Computed values

tetrataenite (NiFe), +3% biaxial strain in the (100) plane / BLYP / net spin moment: 1.69 μB per atom; vs measured: unstrained NiFe (alloy, Fm-3m): saturation moment per atom = 1.64 μB (magnetic induction)
IrCo2 (space group P-3m1), at 10 GPa / DFT-PBEsol (remark: not the ground state) / net spin moment: 1.05 μB per atom
MnFeGe2 (space group P21), +0.8% uniaxial strain along [100] / DFT (LDA) / net spin moment: 0.74 μB per atom
G-phase V6Ni16Si7 / DFT-PBE / net spin moment: 0.24 μB per atom
Sr2TiRuO6 (space group P4/mmm), at 10 GPa / DFT-PBE / net spin moment: 0.07 μB per atom
Cr3MnAs4 (space group P2/m) / DFT-PBEsol / net spin moment: 1.16 μB per atom
Fe2GaO4 (space group Imma), -0.5% biaxial strain in the (100) plane / DFT-PBEsol / net spin moment: 0.08 μB per atom; vs measured: unstrained Fe2GaO4 (spinel, Fd-3m): saturation moment per atom = 0.667 μB (slowly cooled)
CrCoAs (space group P4/nmm) / r2SCAN+rVV10 / net spin moment: 0.79 μB per atom
MgVPI (space group P4/mmm) / revPBE / net spin moment: 0.00 μB per atom
CrNbN2 (space group P4/mmm) / DFT (r2SCAN) / net spin moment: 0.63 μB per atom
W2TiVO8 (space group Immm), +2.4% biaxial strain in the (001) plane / hybrid DFT (HSE06) (remark: not the ground state) / net spin moment: 0.25 μB per atom
NiMn2S4 (space group Fd-3m), on the lattice of NiCo2S4 / DFT-PBEsol / net spin moment: 0.57 μB per atom
FeSi-type CrSi / DFT-PBE / net spin moment: 0.24 μB per atom
Co3Al2GeO8 (space group Imm2), -2.25% uniaxial strain along [100], other dimensions held / DFT-PBEsol / net spin moment: 0.09 μB per atom
MnBi2Se2Te2 (space group R3m), +2% biaxial strain in the (0001) plane, other dimensions held / rev-vdW-DF2 / net spin moment: 0.71 μB per atom
RuCo3GeSi3 (space group R3), +1.6% uniaxial strain along [11-20] / DFT-PBE / net spin moment: 0.12 μB per atom